Simulation summary

Cr3Si-type Nb₃Al
functional: GGA-PBEsol
computed band gap: 0.0 eV
expt.: band gap 0 eV (a metal, no gap)

SnO2 (Fd-3m)
functional: HSE06@PBE
computed band gap: 3.5 eV
expt.: SnO2 (rutile, P42/mnm): band gap 3.8 eV (powder, UV-vis-NIR diffuse reflectance)

t-Te
functional: LDA
remark: doubtful: so small a gap may close between the k-points
computed band gap: 0.0 eV
expt.: band gap 0.33 eV (298 K)

Cr₂HF (P4̄m2, #115), at 6 GPa
functional: LDA
remark: not the ground state
computed band gap: 0.0 eV

InGa₃Sb₄ (P4̄m2, #115)
functional: PBE0
computed band gap: 1.4 eV
expt.: Ga0.75In0.25Sb (alloy, F-43m): band gap 0.5 eV (polycrystal, 300 K, electrical and optical)

FeCoPdIr (Pmmm, #47)
functional: GGA-PBE
computed band gap: 0.0 eV

Rb4Br3Cl (Im-3m), on the lattice of Cs4Br3Cl
functional: HSE06@PBE
computed band gap: 5.1 eV

ScHfH₄ (R3̄m, #166)
functional: LDA
computed band gap: 0.0 eV

PtNi₃Ge₄ (Pm, #6), +4.5% equibiaxial strain in (001)
functional: GGA-PBE
computed band gap: 0.0 eV

WSe₃ (P4̄2₁m, #113)
functional: HSE
computed band gap: 1.0 eV

CuPt-ordered InGaP2 (R3m), +3% biaxial strain in the (0001) plane
functional: LDA
computed band gap: 0.5 eV
expt.: unstrained InGaP2 (CuPt-ordered, R3m): band gap 1.8 eV (298 K, approximate, spontaneously ordered sample)

Mg₂STe (P3m1, #156)
functional: HSE
computed band gap: 2.4 eV

B4 MgO, +2% biaxial strain parallel to (101̄0), zero out-of-plane strain
functional: GW (G₀W₀@PBE)
computed band gap: 5.3 eV
expt.: unstrained MgO (NaCl type, Fm-3m): band gap 8.0 eV

Fe3Co10Ni (P3m1)
functional: GGA-PBEsol
computed band gap: 0.0 eV

SnF₂Br₂ (Cmmm, #65)
functional: HSE
computed band gap: 2.6 eV

Sc₃LaO₆ (R3, #146), lattice parameters set to Sc₃InO₆ values
functional: GW (G₀W₀@PBEsol)
computed band gap: 6.5 eV

KLaZr₂O₆ (I4̄2m, #121), +4.5% biaxial strain parallel to (100), zero out-of-plane strain
functional: GGA-PBEsol
computed band gap: 3.4 eV

InSb₃Se₂Te₄, sheet, lattice parameters set to BiSb₃Se₂Te₄ values
functional: HSE
computed band gap: 0.9 eV

HfW3S4O4 (Cmmm), -1.5% biaxial strain in the (001) plane
functional: optB88-vdW
computed band gap: 0.0 eV

Ni₈SiGe₇ (Pm, #6), +2.4% biaxial strain parallel to (001), zero out-of-plane strain
functional: GGA-PBEsol
computed band gap: 0.0 eV

InGaAlN₃ (P3m1, #156)
functional: RPBE
computed band gap: 0.6 eV

MnBr2 (C2/m)
functional: rev-vdW-DF2
computed band gap: 1.5 eV
expt.: MnBr2 (P-3m1): band gap 5.1 eV (film, 2 layers, 1.7 K, scanning tunnelling spectroscopy)

YSc₂Al₂N₅ (R3m, #160), +1.5% equibiaxial strain in (101̄0)
functional: r²SCAN
computed band gap: 0.6 eV

CsN₃ (P4/mmm, #123)
functional: HSE06@PBE
computed band gap: 4.9 eV